Calculations on wurtzite ZnSe (P6_3mc) (P = 4 GPa) with PET-OMAD-S (machine-learned potential) yield a bulk modulus of 79 GPa. Experimentally, ZnSe (F-43m) at ambient pressure has a bulk modulus of 59.5 GPa.

Calculations on LaNiAs (I4_1md) with PBEsol+DMFT yield a maximum PM-phase persistent d-shell moment of 0.065 μB, a largest unscreened (instantaneous) d-shell local moment of 0.988 μB and a m*/m_band of 1.180.

Calculations on TiRh7 (Fm-3m) (+3% biaxial strain in (001), no Poisson relaxation) with HSE (remark: without LO-TO splitting) yield an ω_max(Γ) of 227 cm-1.

Calculations on CdAs2 (I4122) with r²SCAN yield a wavenumber of the lowest-lying optical phonon at the Brillouin zone centre (negative if imaginary) of 51.49 cm-1, a mean phonon thermal conductivity κ_ph at a temperature of 300 K of 3.454 W m⁻¹ K⁻¹, a lattice thermal conductivity κ_⊥ (normal to c) at room temperature of 2.666 W m⁻¹ K⁻¹, a κ_L along the c axis at room temperature of 5.030 W m⁻¹ K⁻¹ and a mean κ_lat of the monoisotopic crystal at room temperature of 3.478 W m⁻¹ K⁻¹.

With GGA-PBEsol, we obtain for LiAgZnIn (F-43m) an atomic volume of 16.6 Å^3/atom.

With SevenNet-l3i5 (machine-learned potential), we obtain for LuNiSiN (P4/nmm) a stiffness matrix element C44 of 36.43 GPa, a Poisson's ratio ν_H in the Hill approximation of 0.397, a speed of sound (longitudinal, polycrystalline) of 4.926 km s⁻¹, an aggregate shear-wave velocity V_S of 2.039 km s⁻¹ and a Debye temperature Θ_D from the average sound velocity of 287.2 K.

Calculations on Fr2LuAgBr6 (Fm-3m) (-0.75% [110] uniaxial strain) with B1WC (remark: doubtful: the step to a band edge, which was taken from another method's bands, may not hold here) yield a theoretical band-gap energy of 4.01 eV.

Calculations on HfRuTe (F-43m) with WC (remark: without LO-TO splitting) yield an ω_max(Γ) of 208 cm-1.

With HSEsol, we obtain for L12 TiAl3 (+3% shear, axes [110] and [001]) a theoretical band-gap energy of 0.00 eV. Experimentally, unstrained TiAl3 (phase not stated) has a band gap of 0 eV (metallic, no gap).

Calculations on C40 CrSi2 (+1.5% [11-20] uniaxial strain) with GGA-PBEsol yield an atomic volume of 11.7 Å^3/atom. Measurements on unstrained CrSi2 (P6422) find a volume of 12.02 Å³/atom (diffraction).

With r2SCAN+D3(BJ)-ATM, we obtain for SrCO3 (R3m) an orientationally averaged effective hole mass (harmonic average) of 1.852 m_e.

Calculations on ZnCd2S2Se (P1) with HSE yield an atomic volume of 21.9 Å^3/atom.

Calculations on TiRh4Zn2Ga (P4/mmm) with r²SCAN yield a mean density of states in a window of roughly ±0.2 eV centred on E_F of 0.202 states/eV per atom.

Calculations on Sc2S3 (C2/m) with HSE yield a ρ of 2.900 g/cm3, a nearest-neighbor distance averaged over all atoms of 2.510 Å, a lattice constant a of 13.86 Å, a lattice constant b of 3.718 Å, a c lattice constant of 8.587 Å and a lattice parameter β (conventional cell) of 105.5 deg. As measured, Sc2S3 (Fddd) has a density of 2.91 g/cm³.

With LAK, we obtain for NbNi2Cu (I4/mmm) an atomic volume of 13.0 Å^3/atom.

Calculations on BaMoO4 (Cmcm) with r²SCAN yield a Voigt–Reuss–Hill shear modulus of 13.62 GPa, an E_VRH of 36.79 GPa, a Poisson's ratio ν_H in the Hill approximation of 0.350, a speed of sound (longitudinal, polycrystalline) of 3.702 km s⁻¹ and an aggregate shear-wave velocity V_S of 1.777 km s⁻¹.

Calculations on KLi2Bi (Pmmn) with SCAN yield an atomic volume of 28.9 Å^3/atom.

With N12, we obtain for In3BN2P2 (Pm) (lattice fixed to that of Ga3BN2P2) a mean density of states in a window of roughly ±0.2 eV centred on E_F of 0.054 states/eV per atom.

Calculations on Pb7S3Se4 (R3m) with LDA yield a formation energy of -0.56 eV per atom.

With HSE, we obtain for Cu3Au-type MnNi3 ((001) biaxial strain, ε = -1.6%) a magnetic moment of 1.46 μB/atom. As measured, unstrained MnNi3 (Pm-3m) has a saturation moment per atom of 1.015 μB (ordered, annealed 3 weeks at 470 C, extrapolated to infinite field and 0 K, specific magnetization).

With GGA-PBEsol, we obtain for SrAs2O6 (P-31m) an atomic volume of 12.5 Å^3/atom.

Calculations on In3Al2P4Sb (Imm2) (on the lattice of In3Al2As4Sb) with r²SCAN (remark: without LO-TO splitting) yield an ω_max(Γ) of 380 cm-1.

Calculations on BeCd3S3Se (P3m1) (P = 1 GPa) with r²SCAN yield a wavenumber of the lowest-lying optical phonon at the Brillouin zone centre (negative if imaginary) of 29.69 cm-1, an ε_∞ (isotropic average) of 5.552 and an orientationally averaged refractive index in the long-wavelength limit of 2.356.

Calculations on La2O2BrI (P4mm) with HSE06+D3(BJ) yield a largest normal-mode wavenumber at the simulation cell's Brillouin-zone center of 542.3 cm-1.